Simulation summary

ordered CdSe$_{0.8}$Te$_{0.2}$ in I$\bar{4}$m2 by r²SCAN → volume 30.1 Å³ per atom
InAlPI in P4mm, same cell size and shape as InGaPI by rev-vdW-DF2 → average nearest-neighbour interatomic distance 2.804 Å, Al-site bond length averaged over the 5 nearest neighbours 2.637 Å
NbTi2VS8 in P2/m by PBEsol → Nb-site bond length averaged over the 6 nearest neighbours 2.427 Å
Ga2Al4AsPSb4 in P3m1 by PBE → lattice parameter a 4.259 Å, c 20.89 Å, D$_{calc}$ 4.253 g/cc, average nearest-neighbour interatomic distance 2.561 Å, shortest As nearest-neighbour distance 2.498 Å, longest As–X distance (X = first-shell neighbor) 2.566 Å
zinc blende GaBi in F$\bar{4}$3m by PET-MAD-S 1.6 (machine-learned potential) → v$_{L}$ (polycrystal) 3.224 km/s, isotropic aggregate V$_{S}$ 1.824 km/s, Debye temperature (elastic) 190.0 K
BaCu$_{2}$S$_{3}$ in Cmcm by PET-OMat-S (machine-learned potential) → min. optical phonon freq. at Γ (imag. as negative) 49.14 cm⁻¹
Y$_{10}$NiHg$_{3}$ in P6$_{3}$/mmc by PBE → E$_{f}$ -0.34 eV atom⁻¹
InGa$_{2}$Sb$_{3}$ in P3m1, at p = 1.5 GPa by r²SCAN (remark: doubtful: the gap is so narrow that the bands may be crossed or inverted) → calculated band gap 0.08 eV
Cr$_{2}$FeRuN in P4/mmm, (110) biaxial strain, ε = -1% by optB88-vdW → electronic density of states near the Fermi level (within about 0.2 eV) 1.175 states/eV per atom
ordered Hf$_{0.25}$Zr$_{0.75}$O$_{2}$ in P$\bar{4}$m2 by PBE → lattice parameter a 3.617 Å, c 10.56 Å, D$_{calc}$ 6.976 g/cc, average nearest-neighbour interatomic distance 2.075 Å
In2GaP3 in I-4m2, -3% biaxial strain in the (110) plane by PBEsol → CBM effective mass 0.08 m0
RbInS$_{2}$ in I4/mcm by r²SCAN (remark: without LO-TO splitting) → highest phonon wavenumber at q = 0 (without LO–TO splitting) 337 cm⁻¹
orthorhombic CsPbBr$_{3}$ by PBEsol → volume 36.7 Å³ per atom; vs observed: volume = 39.83 Å³/atom (diffraction)
Hf$_{2}$Zr$_{2}$C$_{3}$N in R$\bar{3}$m by PBEsol → E$_{f}$ -1.26 eV atom⁻¹
WMoS$_{2}$Se$_{2}$ in P3m1, (0001) biaxial strain, ε = +1.5% by GFN1-xTB (tight binding) → calculated band gap 0.74 eV; vs observed: WMoS2Se2 (alloy, P63/mmc): optical gap = 1.74 eV (nanostructure, UV-Vis absorbance)
CrN in I4/mmm by PBE → lattice parameter a 2.932 Å, c 4.119 Å, D$_{calc}$ 6.191 g/cc, average nearest-neighbour interatomic distance 2.060 Å, shortest Cr nearest-neighbour distance 2.060 Å, longest Cr–X distance (X = first-shell neighbor) 2.073 Å; vs observed: CrN (fcc, Fm-3m): density = 6.12 g/cm³
Al$_{2}$SiO$_{5}$ in Pnma, same cell size and shape as Ga$_{2}$SiO$_{5}$ by PBE → CBM effective mass 0.39 m0
Sr$_{2}$Pd$_{5}$Cd$_{5}$ in P$\bar{6}$m2 by PBEsol → electronic density of states near the Fermi level (within about 0.4 eV) 0.416 states/eV per atom, G$_{VRH}$ 38.45 GPa, E$_{Hill}$ 100.3 GPa, C$_{11}$ 128.1 GPa, C$_{12}$ 55.41 GPa, C$_{13}$ 59.67 GPa
cubic KTaO$_{3}$, -1.5% axial strain in the [111] direction by HSE06@PBE → calculated band gap 3.81 eV; vs observed: unstrained KTaO3 (Pm-3m): band gap = 3.5 eV (powder, diffuse reflectance)
double perovskite Ba2ScNbO6 in Fm-3m by PBE → E$_{f}$ -3.13 eV atom⁻¹
InBAs$_{2}$ in R3m by LDA → volume 20.0 Å³ per atom
In3PAs2 in P3m1, +1.5% biaxial strain in the (0001) plane by PBE → strain energy 3.794 meV per atom, average in-plane normal stress (+ tensile, − compressive) 1.561 GPa
ZnHfO$_{3}$ in R3c by SCAN (remark: doubtful: it includes the strain energy of another functional's geometry) → E$_{f}$ -2.95 eV atom⁻¹
ordered MoSe$_{1.5}$Te$_{0.5}$ in P$\bar{3}$m1 by optB88-vdW → volume 22.9 Å³ per atom
HgCdSSe in P3m1 by PBE → volume 28.3 Å³ per atom
HfZr$_{6}$TiN$_{8}$ in P2/m by SevenNet-l3i5 (machine-learned potential) → min. optical phonon freq. at Γ (imag. as negative) 98.08 cm⁻¹
WMoS$_{2}$Te$_{2}$ in P$\bar{6}$m2 by r²SCAN+rVV10 (remark: without LO-TO splitting) → highest phonon wavenumber at q = 0 (without LO–TO splitting) 437 cm⁻¹
CrTiNbN$_{3}$ in P$\bar{3}$m1 by LDA → electronic density of states near the Fermi level (within about 0.4 eV) 0.513 states/eV per atom, DOS spin polarization near E$_{F}$ 7.83 %, largest atomic spin magnetic moment 1.749 Bohr magnetons
CdI2-type SiS$_{2}$ in P$\bar{3}$m1 by r²SCAN → calculated minimum direct band gap 2.293 eV
IrCo in Pm, (010) biaxial strain, ε = -3% by PBE → magnetic moment per atom 0.75 μB/atom
HfSnO4 in P21/c by PBE → E$_{f}$ -2.49 eV atom⁻¹
Cd3H4O5 in P-3m1 by rev-vdW-DF2 → G$_{VRH}$ 19.05 GPa, E$_{Hill}$ 50.89 GPa, C$_{11}$ 110.0 GPa, C$_{12}$ 57.96 GPa, C$_{13}$ 22.63 GPa